At the PBEsol+DMFT level, a neutral Ir vacancy in Cr5Ir (P4/mmm) (24-atom cell) shows a largest lasting moment of a d shell in the paramagnet of 0.458 μB and a largest instantaneous moment of a d shell of 2.088 μB.
At the GGA-PBEsol level, In4Al2B2SbAs7 (Cm) shows a volume of 23.5 Å³ per atom.
At the PET-OMAD-S (machine-learned potential) level, Sr2PtZn (P21/m) shows a volume of 27.4 Å³ per atom.
According to HSE, an As₃Ga₅NP(0 1 0) slab (No. 8) (film thickness 3.8 Å) has an ionization potential of 5.98 eV.
At the PET-OMat-S (machine-learned potential) level, As₂CuMn₂O₈ (No. 2) shows a bulk modulus of 57 GPa.
At the r²SCAN level, the (0001) surface of Au2Bi3 (P63/mmc) (20.0 Å film) shows a density of states within about 0.2 eV of the Fermi level of 0.485 states/eV per atom.
According to HISS, Ba₂Ga₄Pd₃Sn (No. 21) has a density of states within about 0.4 eV of the Fermi level of 0.434 states/eV per atom.
At the r²SCAN level, a MgY₂(0 0 1) slab (No. 63) (film thickness 13.5 Å) shows a mean distance to the nearest neighbour of 3.285 Å, a distance between the film's outermost nuclei of 11.04 Å and a shortest distance between two atoms of 3.240 Å.
At the BEEF-vdW level, C₂N₂NbZr₃ (No. 166) (remark: doubtful: it includes the strain energy of another functional's geometry) shows an energy of formation of -1.25 eV per atom.
At the SevenNet-0 (machine-learned potential) level, C₂GaO₂ScY₂ (No. 10) shows a bulk modulus of 123 GPa.
At the HSE12 level, SiTiW (No. 62) shows a density of states within about 0.4 eV of the Fermi level of 0.310 states/eV per atom.
At the optB88-vdW level, Br_{O} (site 1 of 2) in B₂NiO₄ (No. 15) (12.5% Br substitution) (remark: not the ground state) shows a net spin moment of the cell of 3 μB and a largest spin moment on one atom of 1.302 μB.
According to r²SCAN, Cl_{Se} (site 3 of 3) in Mg₂S₃Se₃Zn₄ (No. 6) (1/6 substitution) has a lattice constant a of 6.964 Å, a lattice constant b of 3.999 Å, a lattice constant c of 9.704 Å, a mean distance from the doped site to its 4 nearest neighbours of 2.615 Å and a change in volume per atom of 1.479 %.
According to HSE, Cr_{Mo} (site 1 of 3) in C₂Mo₃N₃Ta₂ (No. 156) (1/12 substitution) has a density of states within about 0.4 eV of the Fermi level of 0.168 states/eV per atom.
At the GGA-PBEsol level, Sc substituting for Ni in ilmenite NiTiO3 (R-3) (12.5% Sc) (remark: not the ground state) shows a calculated widest gap near the Fermi level of 0.796 eV and a calculated gap between filled and empty levels of 0.000 eV.
According to PBEsol+U, Sn_{Mn} (4-fold site) in cubic LaMn₇O₁₂ (1/14 substitution) has a density of states within about 0.4 eV of the Fermi level of 0.151 states/eV per atom, a spin polarisation near the Fermi level of 100 %, a net spin moment of the cell of 53 μB and a largest spin moment on one atom of 4.133 μB.
According to PET-OMat-S (machine-learned potential), a HfO₄W(1 0 0) slab (No. 109) (film thickness 10.2 Å) has a surface energy of 1.05 J/m².
According to TASK, a neutral Sn-on-S antisite (site 5 of 8) in Ti2SnPtS8 (P3m1) (36-atom cell) has a calculated gap between filled and empty levels of 0.000 eV.
According to GGA-PBEsol, a Pb₅Se₇Sn₂(0 1 0) slab (No. 12) (film thickness 13.4 Å) has an electron affinity of 3.80 eV.
At the mBEEF level, the (110) surface of HfPdNi (I4mm) (9.3 Å film) shows a density of states within about 0.2 eV of the Fermi level of 0.616 states/eV per atom.
At the PET-MAD-S 1.6 (machine-learned potential) level, Si substituting for N in K2N2F (P-1) (1 in 14) shows a substitution energy of 1.21 eV.
According to AFQMC, cubic CaO₃Si perovskite (No. 221) has a volume of 9.1 Å³ per atom. As measured, CaO3Si (P-1) has a volume of 12.56 Å³/atom (diffraction).
According to GGA-PBEsol, a NiSi₂TiV₂(11-20) slab (No. 166) (film thickness 5.5 Å) has a surface energy of 1.92 J/m².
According to GGA-PBEsol, a half-Heusler HfPbPt(1 1 0) slab (film thickness 6.8 Å) has a work function of 4.47 eV.
According to HSE, Al₃FeSn₂Y₃ (No. 189) has a density of states within about 0.2 eV of the Fermi level of 0.172 states/eV per atom.
At the r²SCAN+D3(BJ) level, P_{Se} (site 1 of 2) in ε-InSe (1/16 substitution) shows a lattice constant a of 4.042 Å, a lattice constant c of 16.50 Å, a mean distance from the doped site to its 3 nearest neighbours of 2.505 Å and a change in volume per atom of -1.327 %.
According to r²SCAN, neutral V_{Zr} in a sheet of TeZr (in the zirconium-rich limit, using a cell of 36 atoms) (remark: doubtful) has a defect formation energy of 0.89 eV.
According to HSE, an AuNbRu(1 0 0) slab (No. 63) (film thickness 6.1 Å) has a density of states within about 0.2 eV of the Fermi level of 0.579 states/eV per atom.
At the HSE level, Lu2Ge2O7 (C2/m) shows a volume of 13.7 Å³ per atom. Experiment gives Lu2Ge2O7 (P41212) a volume of 12.43 Å³/atom (diffraction).
At the HSE03 level, CsRbCu2F6 (I422) shows a calculated band gap of 0.00 eV.
According to mBEEF, Al_{Cd} (site 3 of 3) in ordered Cd₀.₅Hg₀.₅Te (No. 156) (1/9 substitution) has a calculated gap between filled and empty levels of 0.000 eV.
According to r²SCAN, a CoFe₆(11-20) slab (No. 148) (film thickness 15.7 Å) has a density of states within about 0.2 eV of the Fermi level of 0.573 states/eV per atom, a spin polarisation near the Fermi level of -54.16 % and a largest spin moment on one atom of 2.984 μB.